Computed values

A (10-10)-oriented surface of AuFeTe2 (space group #164) (10.7 Å thin film) was studied in PBEsol (remark: doubtful), where its density of states within about 0.2 eV of the Fermi energy equals 1.010 states/eV per atom.
A 2D sheet of WS2 (space group #194) (2 monolayers) was studied in PBE, where its electron affinity equals 3.73 eV. When WS2 (R3m) is measured, the electron affinity is 3.62 eV (film, 1 layer, inverse photoemission with UPS).
Within r2SCAN, a (100)-oriented surface of La3Sc (space group #44) (3.6 Å thin film) (remark: doubtful: it includes the strain energy of another functional's geometry) is found to have a specific surface energy of 0.88 J/m^2.
Within PBE, BaCaGa4P4 (space group #164) is found to have a lowest Γ-point phonon frequency excluding acoustic modes (imaginary reported as negative) of 49.27 cm-1.